Crystal; Space group; System; observed; Method; Calculated energy band gap [eV]
ordered CaSi0.5Ge1.5O5; P-1; -; -; r²SCAN; 3.74
HfSeH2; R-3m; -; -; optB88-vdW; 0.74
V3IrGeSi3; R3; on the lattice of Co3IrGeSi3; -; GGA-PBEsol; 0.00
ordered Hf0.25Zr0.25Ti0.5NiGe; Pm; -; -; HISS; 0.76
ordered Sc0.5Ga0.5N; P-3m1; cell parameters taken from ScAlN2; -; HSE; 1.48
half-Heusler ZrPdGe; F-43m; -; -; HSE; 0.89
ZnHgSn2O6; R3; -; -; GW (G₀W₀@r2SCAN); 1.97
Ni8B3C; P422; -; -; r²SCAN; 0.00
ordered AlP0.5As0.25Sb0.25; Pmm2; pressure: 1 GPa; -; HSE; 1.09
MnRhTe; F-43m; -; -; GGA-PBEsol; 0.00
SiP; I4mm; on the lattice of GeP; unstrained SiP (Cmc21): band gap = 1.71 eV; HISS; 0.00
ordered In0.25Ga0.75As0.25Sb0.75; R3m; -; -; HSE; 0.00
Ba2SnPbO6; C2/m; uniaxial [100] strain of -2%; -; HSE; 1.51
ordered Ba0.5Sr0.5Te; P4/mmm; uniaxial [001] strain of +1%; -; r²SCAN; 2.06
Ba3Mg2Cu2As4; P-3m1; -; -; evGW@r2SCAN; 0.60
Ca2AlBiO6; I4/m; -; -; r2SCANh; 2.87
ordered Ge0.8Sn0.2; C2/m; -; -; LDA; 0.00
NbTaAl; Imma; cell parameters taken from NbWAl; -; r²SCAN; 0.00
ordered ZnS0.5Se0.5; P3m1; pressure: 1 GPa; -; HSE; 2.74
ScPdAuZn; F-43m; -; -; HSE03+SOC; 0.00
HgPb2I4; C2/m; -; -; HISS; 2.80
Zr3S2Te4; P3m1; -; -; rVV10; 0.00
Hf5Cd; P4/mmm; uniaxial [100] strain of -1%; -; r²SCAN; 0.00
Mo3PtGeSi3; P4mm; -; -; HSE; 0.00